Calculated properties

InO7ScZn4 [P63/mmc] by PBE => V/N 13 Å³ per atom
Li2FeCuO4 [I-4m2] by PBE+U => density of states within about 0.2 eV of the Fermi energy 0.179 states/eV per atom, spin polarization near EF 56.85 %, maximum atom-resolved spin moment 3.875 μ_B
CsCl-type CoFe by PBE (remark: without LO-TO splitting) => highest optical phonon frequency at Γ 241 1/cm
orthorhombic perovskite KNbO3, initial space group Amm2 by PBE => frequency of the lowest Γ-point optical mode (negative values denote imaginary frequencies) 38.43 1/cm, average electronic part of the relative permittivity 5.133, long-wavelength index of refraction (isotropic average) 2.266 [measured: electronic permittivity 4.69, refractive index 2.33 (at 633 nm)]
MgO4Zn3 [Cc] by PET-OMat-S (machine-learned potential) => V/N 12 Å³ per atom
IrRh2Sn [I4/mmm], uniaxial strain ∥ [001]: +1.2% by PBEsol => V/N 15 Å³ per atom
alpha-CsPbI3 [Pm-3m] by PET-OMAD-S (machine-learned potential) => V/N 49 Å³ per atom [measured: CsPbI3 (Pnma): volume 44.51 Å³/atom (295 K, diffraction)]
AgCuS [Cmcm], uniaxial strain ∥ [100]: +2.4% by MS2 => calculated Eg 0.6 eV [measured: unstrained AgCuS (room-temperature orthorhombic (beta), Cmc21): band gap 0.9 eV (optical diffuse reflectance)]
O8RuTa3 [R-3] by PBEsol (remark: doubtful: the average over energy may be far from the value at the Fermi level itself, and can even change the other way) => density of states within about 0.4 eV of the Fermi energy 0.451 states/eV per atom
Mg2STe [P3m1], +1% biaxial strain in the (11-20) plane by PBE0@PBE => calculated lowest direct bandgap 2.916 eV
HgMgSeTe [R3m] by PBEsol (remark: doubtful: the gap is so narrow that the bands may be inverted) => electron effective mass m* 0.04 m_e
tetragonal As2BaNi2 [I4/mmm], external pressure of 3 GPa by PBE => volume change -4.249 %
beta-Ga2O3 [C2/m], ε_biax = +2% in the (100) plane by PBEsol => longest Ga–X distance (X = first-shell neighbor) 2.116 angstrom, out-of-plane strain ε⊥ for the (100) orientation -2.450 %
CuNi [P-6m2], lattice parameters set to PdNi values by LDA (remark: doubtful) => magnetic moment per atom 0.1 μB/atom
Ti2W [I4/mmm], ε_biax = -1.5% in the (001) plane by EAM (force field) (remark: doubtful: it relaxed to a cell whose proportions differ from the given one's by over 8%) => V/N 17 Å³ per atom
Al6GaN8Sc [Pm] by PBEsol => electron effective mass m* 0.30 m_e
LiNaTe2 [P63/mmc], external pressure of 1.5 GPa by HSE06 => calculated Eg 0.5 eV
NbSe2Te2Y [P-6m2] by PBE+D3(BJ) => V/N 26 Å³ per atom
InGaSe2 [R3m], +2% biaxial strain in the (0001) plane by PET-MAD-S 1.6+D3(BJ) (machine-learned potential) => E(ε) − E(0) 6.321 meV atom⁻¹, mean in-plane stress σ∥ (positive = tensile) 1.786 GPa
AlGaNP [Pmc21], ε_biax = +1.5% in the (001) plane by PBEsol => V/N 15 Å³ per atom
FeSi [Pm-3m] by LDA => V/N 10 Å³ per atom
GaGdOSe2 [Pca21] by PBE+U => lattice parameter a 5.764 angstrom, unit-cell edge length b 12.57 angstrom, c-axis lattice parameter 5.787 angstrom
C2FeMnO6 [R-3] by r2SCAN+rVV10 => magnetic moment per atom 0.9 μB/atom
TaSiC2 [P3m1] by PBE => mass per unit volume 7.813 g/cm^3, ⟨dNN⟩ 1.975 angstrom, lattice parameter a 3.227 angstrom, c-axis lattice parameter 16.48 angstrom, ⟨d⟩ from the Ta site to its 4 NNs 2.074 angstrom